crystal, space group, system, method, remark, result, experiment
AuAlSe₂, P3m1, cell parameters taken from AuGaSe₂, PBE, -, mean nearest-neighbour (NN) spacing 2.481 Å; average of the 4 shortest interatomic distances from the Al site 2.564 Å, -
indium sulfide (In₂S₃), R3̄c, +3% (112̄0) biaxial strain, PBE+D3(BJ), -, computed direct band gap 0.519 eV, "unstrained In2S3 (β, I41/amd): smallest direct gap 2.03 eV (300 K, optical)"
BaAl₂HfO₆, R32, -, LDA, -, heat of formation -3.4 eV/atom, -
rock-salt YAs, Fm-3m, -, r²SCAN, without LO-TO splitting, highest optical phonon frequency at Γ 177 cm⁻¹, -
Co₃Pd₃In₂Bi₂, Pmm2, -1% (010) biaxial strain, PBEsol, -, longest Co bond length in the first coordination shell 2.898 Å; strain along the (010) plane normal 0.585 %, -
AlB7N8, P-6m2, -, PBE+D3(BJ), -, volume 10 A^3/atom, -
ZrNbTi₂Si₄, Pmmm, -, r²SCAN, doubtful: it includes the strain energy of another functional's geometry, heat of formation -0.5 eV/atom, -
MoReSe₄, P6̄m2, at p = 3 GPa, PBE+D3(BJ), -, volume 18 A^3/atom, -
RhRu₂Ni, P3m1, -, PBE, -, volume 13 A^3/atom, -
Th2FeS5, C2/c, no spin, PBEsol, -, volume 20 A^3/atom, -
Pb₃Hf₂SnO₉, P4/mmm, -, PBE, -, hole effective mass (harmonic mean over directions) 1.738 m₀, -
2H-gallium phosphide, -, -, GFN1-xTB (tight binding), -, "elastic constant C44 31.52 GPa; Poisson's ratio (Hill) 0.264; hardness (Vickers, empirical estimate) 5.842 GPa; polycrystalline longitudinal elastic wave velocity vl 5.704 km/s; polycrystalline transverse sound velocity 3.230 km/s; Debye temperature (elastic) 378.5 K", "GaP (F-43m): Poisson's ratio 0.244 (isotropic average of measured elastic constants), Knoop hardness 9.45 GPa (25 g load, varies by ±1550 MPa with indenter orientation), longitudinal speed of sound 6.32 km/s (298 K), transverse speed of sound 3.75 km/s; GaP (zincblende, F-43m): Debye temperature 445 K"
CrTi₃MoN₅, I4mm, -, LDA, not the ground state; doubtful: it includes the strain energy of another functional's geometry, heat of formation -1.8 eV/atom, -
In₂B₂N₃As, Cm, -, PBE, -, computed Eg 0.0 eV, -
Nb₂TiN₃, I4/mmm, -, SevenNet-0 (machine-learned potential), without LO-TO splitting, highest optical phonon frequency at Γ 632 cm⁻¹, -
cobalt monogermanide (CoGe), Pnma, -, PBEsol, -, mean density of states in a window of roughly ±0.2 eV centred on EF 0.739 states/eV per atom, -